Simulation summary

At the HSE level, Mo₂HgSe₄ in P-3m1 shows a calculated direct band gap of 0.81 eV and a calculated fundamental gap including spin–orbit effects of 0.79 eV.
At the HSE level, Al₂CuAgS₄ in I-4 shows a calculated direct band gap of 3.07 eV and a calculated fundamental gap including spin–orbit effects of 3.06 eV.
At the HSE level, Ge2TeSe in R-3m shows a calculated direct band gap of 0.48 eV and a calculated fundamental gap including spin–orbit effects of 0.36 eV.
At the HSE level, NbAcO₄ in I4₁/a shows a calculated direct band gap of 6.08 eV.
At the HSE level, Ba2HfS4 in I4/mmm shows a calculated direct band gap of 1.78 eV.
At the HSE level, Sr2InAsO6 in P21/c shows a calculated direct band gap of 2.89 eV and a calculated fundamental gap including spin–orbit effects of 2.89 eV.
At the HSE level, KSiON in Cmce shows a calculated direct band gap of 4.37 eV.
At the HSE level, AlBeBa₂O₃N in C2/m shows a calculated direct band gap of 3.71 eV.
According to HSE, ZnBe2Te3 in Cmc21 has a calculated direct band gap of 3.03 eV.
According to HSE, monoclinic barium bismuth oxide in C2/m has a calculated direct band gap of 1.77 eV and a calculated fundamental gap including spin–orbit effects of 0.59 eV.
At the HSE level, Al₅As₃S₃ in Pna2₁ shows a calculated direct band gap of 3.10 eV and a calculated fundamental gap including spin–orbit effects of 3.06 eV.
At the HSE level, BeCu₂SiTe₄ in Pc shows a calculated direct band gap of 1.63 eV.
At the HSE level, CuBS₂ in Pna2₁ shows a calculated direct band gap of 3.48 eV. Measurements on CuBS2 (I-42d) find an optical gap of 3.61 eV (at an unstated temperature, by diffuse reflectance, on a powder).
At the HSE level, ZnDyCsSe₃ in Cmcm (remark: 4f levels left out) shows a calculated direct band gap of 3.09 eV and a calculated fundamental gap including spin–orbit effects of 2.96 eV.
At the HSE level, Al₃Li₃Sb₂Te₂Br₂ in P-4m2 shows a calculated direct band gap of 2.17 eV.
According to HSE, La3ReO6Cl3 in P63/m has a calculated direct band gap of 2.47 eV.